- chalcopyrite-type LiPN2 (110) surface, film 9.7 angstroms in thickness: DFT-PBE calculated band gap 2.91 eV
- GaInHgSe4 (C2): PBE0@PBE calculated band gap 2.29 eV
- AlLaCaO4 (100) surface (I4mm), film 3.7 angstroms in thickness: HSE06@PBE calculated band gap 4.47 eV
- Tl2Na8Cl3F5Br2 (Pm): BLYP calculated band gap 1.38 eV
- CdCl2 (R-3m), sheet, 3 layers: PBE+D3(BJ) calculated band gap 3.65 eV [lab value: bulk CdCl2 (R-3m): band gap = 6.4 eV (single crystal, near-normal-incidence reflectance)]
- wurtzite aluminum arsenide (11-20) surface (P6_3mc), film 12.1 angstroms in thickness: DFT-PBEsol calculated band gap 1.50 eV [lab value: bulk AlAs (F-43m): band gap = 2.2 eV (0 K)]
- delafossite CuYO2 (R-3m): DFT (LDA) calculated band gap 2.67 eV [lab value: CuYO2 (phase not stated): optical gap = 3.5 eV]
- In2SbBi, (11-20) slab, roughly 7 Å in thickness, corresponding to a {110} face of the cubic parent: DFT-PBE calculated band gap 0.23 eV